Computed values

- BeCd3Te4 (space group I-42m): DFT-HSE06 average volume per atom 31.5 Å^3/atom
- monoclinic As2 Ga3 P1 (space group Pm): r2SCAN+D4 average volume per atom 21.6 Å^3/atom
- monoclinic Ag1 Ga1 P2 S2 Se4 (space group C2): MACE-MPA-0+D3(BJ) (machine-learned potential) average volume per atom 22.5 Å^3/atom
- Co4Pd (space group P-3m1): MEAM (force field) average volume per atom 11.9 Å^3/atom
- Mg3BN3 (space group P4/mmm): DFT-r2SCAN average volume per atom 10.7 Å^3/atom; vs measured: Mg3BN3 (P63/mmc): volume = 12.46 Å³/atom (diffraction)
- NaSc2NbN4 (space group Fmm2): MACE-MPA-0 (machine-learned potential) average volume per atom 11.7 Å^3/atom
- tetragonal Hf3 Si1 (space group I4/mmm): DFT-PBEsol average volume per atom 19.0 Å^3/atom
- CuAg3O4 (space group Fmmm): SevenNet-0 (machine-learned potential) average volume per atom 14.2 Å^3/atom
- monoclinic Cd1 Hg1 Te4 Zn2 (space group Pm): DFT-PBEsol average volume per atom 31.1 Å^3/atom
- tetragonal Ge1 Ni1 Pt1 (space group P4/nmm): DFT-PBEsol average volume per atom 13.4 Å^3/atom
- PbSnSSe (space group Cm): DFT-PBEsol average volume per atom 25.9 Å^3/atom
- HfZrNb4Al8 (space group P4/mmm): BEEF-vdW average volume per atom 17.6 Å^3/atom
- BaNi2P2O8 (space group R-3): DFT-r2SCAN average volume per atom 11.9 Å^3/atom; vs measured: volume = 11.91 Å³/atom (diffraction)
- trigonal Cd1 Cu6 Mg3 Si2 (space group P3m1): DFT-PBEsol average volume per atom 13.9 Å^3/atom
- orthorhombic Nb1 Pd7 (space group Fmmm): DFT-HSE06 average volume per atom 15.1 Å^3/atom
- orthorhombic Nb3 W13 (space group Amm2): DFT-PBEsol average volume per atom 16.0 Å^3/atom
- Zn2In3 (space group P4/mbm): DFT-PBEsol average volume per atom 21.3 Å^3/atom
- monoclinic Ge1 Pb2 Se1 Te2 (space group C2/c): DFT-r2SCAN average volume per atom 30.3 Å^3/atom
- triclinic Ge1 O8 Si2 Sn1 (space group P1): SevenNet-0 (machine-learned potential) average volume per atom 17.2 Å^3/atom
- monoclinic Co2 Pt6 Rh1 Sc3 (space group C2/m): DFT-HSE06 (remark: doubtful) average volume per atom 15.4 Å^3/atom
- RuCoGa2 (space group Fm-3m): DFT (LDA) average volume per atom 12.1 Å^3/atom
- Hf4SeS (space group Amm2): DFT-r2SCAN average volume per atom 20.1 Å^3/atom
- hexagonal Mg1 Sn5 (space group P-62m): MACE-MPA-0 (machine-learned potential) average volume per atom 26.5 Å^3/atom
- NiAl12 (space group Im-3): DFT-PBEsol average volume per atom 15.9 Å^3/atom